Experiment gives Fe2O4Zn (Fd-3m) a shear modulus of 62.5 GPa (single crystal, Hill average of ultrasonic elastic constants of Watanabe et al.). Calculations on franklinite (Fe<sub>2</sub>O<sub>4</sub>Zn) with r2SCAN yield a shear modulus of 71 GPa and a Young's modulus of 188 GPa. With PBE, we obtain for D019 Ir<sub>3</sub>W a shear modulus of 197.3 GPa and a Young's modulus of 499 GPa. Calculations on Li<sub>2</sub>MoO<sub>5</sub>Si (space group #129) (no spin) with r2SCAN yield a shear modulus of 56 GPa and a Young's modulus of 143 GPa. Calculations on Ga<sub>6</sub>ZnZr<sub>2</sub> (space group #47) (no spin) with PBE yield a shear modulus of 34 GPa and a Young's modulus of 90 GPa. Calculations on EuIrSb (space group #109) with r2SCAN yield a shear modulus of 18 GPa and a Young's modulus of 50 GPa. Calculations on BNi (space group #141) with r2SCAN yield a shear modulus of 114 GPa and a Young's modulus of 300 GPa. Calculations on Ca3Pt2Cu2Si4 (space group Immm) with r2SCAN yield a shear modulus of 38 GPa and a Young's modulus of 101 GPa. Calculations on B<sub>4</sub>CaCdIr<sub>4</sub> (space group #22) with r2SCAN yield a shear modulus of 58 GPa and a Young's modulus of 159 GPa. Calculations on MoNbW (space group #42) with r2SCAN yield a shear modulus of 106 GPa and a Young's modulus of 279 GPa. In experiments on NaI (Fm-3m), the shear modulus is 8.4 GPa. In experiments on NaI (NaCl structure, Fm-3m), the Young's modulus is 21.85 GPa (polycrystal, 298 K, Voigt-Reuss-Hill average of single-crystal constants, from single-crystal elastic constants). With PBE, we obtain for NaI (space group P63mc) a shear modulus of 2 GPa and a Young's modulus of 5 GPa. Calculations on AgAr<sub>2</sub>BiF<sub>6</sub> (space group #225) with r2SCAN yield a shear modulus of 11 GPa and a Young's modulus of 29 GPa. With r2SCAN, we obtain for YRhIr (space group Cmcm) (no spin) a shear modulus of 70 GPa and a Young's modulus of 188 GPa. Calculations on half-Heusler BiLuNi with r2SCAN yield a shear modulus of 58.6 GPa and a Young's modulus of 145 GPa. With r2SCAN, we obtain for AuH<sub>2</sub>Nb<sub>3</sub> (space group #40) a shear modulus of 61 GPa and a Young's modulus of 165 GPa. Calculations on MgNTi<sub>3</sub> (space group #221) with PBE yield a shear modulus of 83 GPa and a Young's modulus of 207 GPa. With r2SCAN, we obtain for C<sub>4</sub>ScTa<sub>3</sub> (space group #221) a shear modulus of 225 GPa and a Young's modulus of 541 GPa. With r2SCAN+rVV10, we obtain for O<sub>6</sub>Si<sub>2</sub>Ti (space group #2) a shear modulus of 35.5 GPa and a Young's modulus of 89.3 GPa. With r2SCAN, we obtain for Pd<sub>2</sub>Sb (space group #62) a shear modulus of 23 GPa and a Young's modulus of 66 GPa. Calculations on AlMnBeO4 (space group No. 62) with r2SCAN+U yield a shear modulus of 109 GPa and a Young's modulus of 279 GPa. With r2SCAN+rVV10, we obtain for CrO<sub>4</sub>Pd (space group #63) a shear modulus of 16 GPa and a Young's modulus of 43 GPa. With r2SCAN, we obtain for B<sub>4</sub>CoMnNi<sub>2</sub> (space group #25) a shear modulus of 151 GPa and a Young's modulus of 381 GPa. Calculations on LuPd<sub>2</sub>Si<sub>2</sub> (space group #139) with r2SCAN yield a shear modulus of 54 GPa and a Young's modulus of 143 GPa. Calculations on Ca<sub>2</sub>Ge<sub>2</sub>Mg (space group #127) with PBE yield a shear modulus of 33 GPa and a Young's modulus of 80 GPa. With r2SCAN, we obtain for Al<sub>2</sub>Au<sub>2</sub>Ca (space group #129) a shear modulus of 29 GPa and a Young's modulus of 78 GPa.